compound  space group  case  theory  remark  result  measured
PbCuSb  P2_13, #198  -  PBEsol+D3(BJ)  -  density of states within about 0.4 eV of the Fermi energy 0.508 states/eV per atom  -
Al2RhRu2Ti  Cmmm, #65  +1.2% [010] uniaxial strain  r2SCAN meta-GGA  without LO-TO splitting  highest optical phonon frequency at Γ 337 cm⁻¹  -
GaBP2  R3m, #160  -  optPBE-vdW  -  directional harmonic mean hole mass ⟨1/m_h*⟩⁻¹ 0.263 m_0  -
Al2GaN3  P-3m1, #164  +1.2% [0001]/[1-100] shear strain  HSE06 hybrid DFT  -  calculated VBM–CBM gap 4.20 eV  Al2GaN3 (alloy, P63mc): band gap = 4.87 eV (film, optical transmittance and reflectance)
Ag2GeS2Te  Cmc2_1, #36  -  HSE06 hybrid DFT  -  highest Γ-point phonon frequency of the simulation cell 406.4 cm⁻¹  -
Cs2KInCl4  P2/m  -  PET-OMAD-S (machine-learned potential)  -  Θ_D (elastic) 149.1 K  -
WMo2  P-1  -1.5% biaxial strain in the (010) plane  r2SCAN meta-GGA  -  lattice parameter a 2.699 angstrom; b-axis length 5.291 angstrom; length of lattice vector c 6.767 angstrom; density 13.44 g/cm3; average nearest-neighbour interatomic distance 2.697 angstrom; shortest Mo–neighbor distance in the first coordination shell 2.696 angstrom  -
CdPbSe2  R3m, #160  lattice fixed to that of PbHgSe2  B1WC  -  calculated VBM–CBM gap 1.78 eV  -
Zn2Cd3Se3STe  Cm, #8  -  HSE12s  without LO-TO splitting  highest optical phonon frequency at Γ 298 cm⁻¹  -
SrBa  Fd-3m, #227  -  r2SCAN meta-GGA  -  lattice parameter a 9.871 angstrom; density 3.107 g/cm3; average nearest-neighbour interatomic distance 4.274 angstrom  -
WPbBaO6  P312, #149  -  HSE06 hybrid DFT  -  bulk modulus K 81 GPa  -
AlOsMn  P4/nmm, #129  +2% [100] uniaxial strain, lateral dimensions fixed  DFT (PBEsol)  -  frequency of the lowest Γ-point optical mode (negative values denote imaginary frequencies) 120.7 cm⁻¹  -
BeO  P42/mnm  +3% uniaxial strain along [100]  DFT (PBEsol)  -  energy relative to the unstrained structure 5.310 meV/atom; uniaxial stress (+ tensile, − compressive) 8.076 GPa  -
IrTeCl  P3m1, #156  -  HSE06+D3(BJ)  doubtful  directional harmonic mean hole mass ⟨1/m_h*⟩⁻¹ 0.761 m_0  -
AlAgNi2  Fmmm, #69  -  SevenNet-0 (machine-learned potential)  -  highest Γ-point phonon frequency of the simulation cell 310.4 cm⁻¹  -
Cu3ScIn2O6  C2/m  -  PET-OMAD-S (machine-learned potential)  -  mean atomic volume 13.3 A^3/atom  -
Ga2AlAg3O6  C2/m, #12  +2% [001] uniaxial strain  QSGW  -  calculated min. direct gap 3.261 eV  -
HfLaNaO4  P4/nmm, #129  lattice fixed to that of NaLaTiO4  r2SCAN+D3(BJ)  -  frequency of the lowest Γ-point optical mode (negative values denote imaginary frequencies) -46.94 cm⁻¹; relative permittivity ε_r (electronic contribution, averaged over directions) 3.829; n_∞ (orientational average) 1.957; birefringence n_∥ − n_⊥ relative to the optic axis -0.032  -
Sn4PdCo2  R-3m, #166  (0001) plane strained biaxially by +1.5%  r2SCAN meta-GGA  -  density of states within about 0.2 eV of the Fermi energy 0.612 states/eV per atom; energy relative to the unstrained structure 4.937 meV/atom; mean in-plane stress σ_∥ (positive = tensile) 2.722 GPa  -
Ge3InGaTe6  R3m, #160  lattice fixed to that of Ge3BiGaTe6  r2SCAN+SOC  -  density of states within about 0.4 eV of the Fermi energy 0.261 states/eV per atom  -
YAuGe  P63mc  -  HSE06 hybrid DFT  -  frequency of the lowest Γ-point optical mode (negative values denote imaginary frequencies) 70.31 cm⁻¹  -
SnZrI6  R-3  -  HSE06 hybrid DFT  -  ΔH_f -0.92 eV/atom  -
CdThNAs  R-3m, #166  -0.75% [11-20] uniaxial strain  r2SCAN meta-GGA  -  frequency of the lowest Γ-point optical mode (negative values denote imaginary frequencies) 61.41 cm⁻¹  -
GdTaO4  P2/c  +1% biaxial strain in the (001) plane  r2SCAN meta-GGA  -  frequency of the lowest Γ-point optical mode (negative values denote imaginary frequencies) 101.8 cm⁻¹  -
Zn2LiNaRb2O4  Cm, #8  -  MACE-MPA-0 (machine-learned potential)  -  mean atomic volume 16.1 A^3/atom  -
Sn3GeO8  P-4m2  +1% biaxial strain in the (110) plane  r2SCAN+D3(BJ)-ATM  -  calculated min. direct gap 2.223 eV  -
ZnV4C2P  P-6m2, #187  -  r2SCAN meta-GGA  -  mean atomic volume 11.5 A^3/atom  -
Zn3AuCd2  R-3m, #166  -  r2SCAN meta-GGA  -  intrinsic resistivity at 300 K 17.8 μΩ·cm  -
ZnAl4Sb4S  R3m  +3.38% shear strain between [0001] and [1-100]  r2SCAN meta-GGA  -  calculated min. direct gap 0.709 eV  -
In2WPO8  Cmmm, #65  -  DFT (PBEsol)  -  mean atomic volume 11.0 A^3/atom  -
Cu3Mg2Si  R-3m, #166  -  r2SCAN-L  -  ΔH_f -0.18 eV/atom  -
AlV2  Cmcm, #63  -  vdW-DF-cx  doubtful: it includes the strain energy of another functional's geometry  ΔH_f -0.14 eV/atom  -